Computed values

1. orthorhombic TlGaAl3As5 (Imm2): DFT (r2SCAN) hole effective mass (harmonic mean over directions) 0.172 mₑ
2. MgCd3Te4 (Pmm2): HISS (remark: without LO-TO splitting) maximum zone-center phonon frequency (no LO-TO splitting) 256 cm-1
3. orthorhombic Cd3ZnTe4 (Pmm2): hybrid DFT (HSE06) (remark: without LO-TO splitting) maximum zone-center phonon frequency (no LO-TO splitting) 169 cm-1
4. tetragonal AgGaSiSe4 (I-4), on the lattice of AgInSiSe4: DFT (PBEsol) lowest optical-branch frequency at the BZ center (negative for an imaginary mode) 51.33 cm-1, direction-averaged optical dielectric constant 8.228, direction-averaged n(0) 2.869, birefringence Δn (ne − no) 0.053
5. AgO (P42/mmc): PET-OMAD-S (machine-learned potential) lowest optical-branch frequency at the BZ center (negative for an imaginary mode) 114.0 cm-1
6. cubic aluminum monotelluride (Fm-3m): DFT (PBEsol) (remark: without LO-TO splitting) maximum zone-center phonon frequency (no LO-TO splitting) 153 cm-1
7. tetragonal CdHgC4N4S4 (I-4): DFT (PBEsol) calculated band gap Eg 2.64 eV [measured: band gap = 3.27 eV]
8. monoclinic Sn2SSe3 (C2): r2SCAN+D3(BJ)-ATM calculated band gap Eg 1.69 eV
9. Sn2PbSi (P3m1), at 4.5 GPa: PET-MAD-S 1.6 (machine-learned potential) (remark: without LO-TO splitting) maximum zone-center phonon frequency (no LO-TO splitting) 463 cm-1
10. Sc2Cu2Zn (Immm): hybrid DFT (HSE06) density of states within about 0.2 eV of the Fermi energy 0.556 states/eV per atom
11. orthorhombic CsAuCdSe2 (Cmme), -1.5% biaxial strain in the (001) plane: DFT (r2SCAN) strain energy 1.138 meV per atom, mean in-plane stress (negative in compression) -0.395 GPa
12. tetragonal MnFeIr2 (I-4m2): PBEsol+DMFT largest long-lived d-shell local moment in the paramagnetic state 2.713 Bohr magnetons, instantaneous d-shell moment (maximum over sites) 3.148 Bohr magnetons
13. tetragonal aluminum nitride (P42/mnm): RPA@r2SCAN E − EWZ 36.36 meV per atom
14. delafossite CuAlO2 (R-3m), +0.5% biaxial strain in the (10-10) plane: DFT (r2SCAN) lowest optical-branch frequency at the BZ center (negative for an imaginary mode) 157.1 cm-1, average lattice thermal conductivity at 300 K 62.54 W m⁻¹ K⁻¹, lattice thermal conductivity perpendicular to the c axis at 300 K 56.07 W m⁻¹ K⁻¹, c-axis κ_lat at 300 K 75.48 W m⁻¹ K⁻¹, κl,avg (300 K, no isotope scattering) 63.43 W m⁻¹ K⁻¹ [measured: unstrained CuAlO2 (delafossite, R-3m): thermal conductivity = 3.5 W/(m K) (298 K, bulk material)]
15. orthorhombic La2Y2BiSb (Imma): GAM average volume per atom 33.3 Å3/atom
16. tetragonal Hf4TaW3Si4 (I-42m), -1.5% biaxial strain in the (001) plane: DFT (PBEsol) (remark: without LO-TO splitting) maximum zone-center phonon frequency (no LO-TO splitting) 383 cm-1
17. rhombohedral cadmium sulphide (R3m), +2.25% biaxial strain in the (0001) plane: DFT (PBEsol) calculated smallest valence-to-conduction band gap at the same k-point 0.993 eV [measured: unstrained CdS (P63mc): band gap = 2.42 eV (bulk)]
18. cubic MgTiCuZn (F-43m), +2% biaxial strain in the (110) plane: DFT (r2SCAN) D_calc 5.387 g/cm^3, average distance from each atom to its closest neighbor 2.691 Å, minimum distance from Zn to its nearest neighbors 2.696 Å, longest Zn–neighbour distance in the first coordination sphere 2.746 Å, perpendicular strain ε⊥ along the (110) normal -1.074 %
19. tetragonal BaMnGa2Ge (P4/mmm), -1.2% biaxial strain in the (100) plane: N12 density of states within about 0.2 eV of the Fermi energy 0.401 states/eV per atom, strain energy 4.586 meV per atom, mean in-plane stress (negative in compression) -3.113 GPa
20. monoclinic GaAlInB2N5 (Cm): QSGW calculated smallest valence-to-conduction band gap at the same k-point 3.918 eV
21. rhombohedral RbNaCdSnCl6 (R3): DFT (PBEsol) (remark: without LO-TO splitting) maximum zone-center phonon frequency (no LO-TO splitting) 254 cm-1
22. trigonal selenium, +3% uniaxial strain along [0001], other dimensions held: rev-vdW-DF2 strain energy 6.269 meV per atom, σ_uniaxial (tensile > 0) 2.576 GPa
23. rhombohedral Cd2Zn3S2Se3 (R3m), +2% biaxial strain in the (11-20) plane: DFT (r2SCAN) strain energy 6.480 meV per atom, mean in-plane stress (negative in compression) 2.166 GPa
24. cubic barium fluorosilicate (Fm-3m), +4.5% biaxial strain in the (001) plane, other dimensions held: DFT (r2SCAN) static k value 6.3